Simulation summary

compound  space group  case  theory  remark  result  experiment
NbPd6Ag  P4/mmm  -  r2SCAN meta-GGA  -  formation enthalpy -0.30 eV atom⁻¹  -
VCr3Ga2C2  P3m1  -  r2SCAN meta-GGA  -  formation enthalpy -0.21 eV atom⁻¹  -
AgMg2GaSe4  I-42m, no. 121  -  QSGW with the vertex  -  vertex-corrected QSGW band gap 3.24 eV; smallest direct gap in vertex-corrected quasiparticle self-consistent GW 3.24 eV  -
β-B2O3  Cmc21  -  r2SCAN meta-GGA  -  density ρ 3.10 g/cm^3; E_hull (compound itself excluded from the hull) 11 meV per atom; cohesive energy 6.71 eV atom⁻¹  density 3.11 g/cm³ (B2O3-II); B2O3 (phase not stated): cohesive energy 748.81 kcal/mol (single crystal, 0 K)
ZnCN2  I-42d, no. 122  start: r²SCAN  GW (G0W0@r²SCAN)  -  theoretical E_gap 5.62 eV  band gap 4.32 eV (indirect gap)
(010)-oriented HfNbNi6 surface  Pmm2, no. 25  -  r2SCAN meta-GGA  on the HfNi3 side of (010), with the saddle 0.63 eV below the gas  r2SCAN E_act for surface dissociation of H2O (gas-phase initial state) 0.00 eV  -
Ac2O3  P-3m1, no. 164  -  G0W0@r²SCAN, before the exciton  -  one-shot GW bandgap before subtracting the exciton binding energy 5.24 eV  -
(010)-oriented ordered Sb2Se1.5S1.5 surface  Pmc21, no. 26  -  the study of adsorption in HSE06+D4 (starting from r²SCAN+rVV10's structures)  -  adsorption energy E_ads of CO calculated using HSE06 with the D4 dispersion correction -0.14 eV  -
PbYCuS3  Pnma  -  r²SCAN+rVV10  -  average volume per atom 21.4 A^3/atom  -
rutile SnO2  P42/mnm  (100) surface  r2SCAN meta-GGA  -  γ_surf 1.46 J m-2  -
(111)-oriented PtTe surface  P42/m, no. 84  -  r²SCAN+rVV10  -  γ_surf 0.97 J m-2  -
TaPd6Pt  I4/mmm, no. 139  -  r2SCAN meta-GGA  -  magnetic moment per atom 0.00 Bohr magnetons per atom  -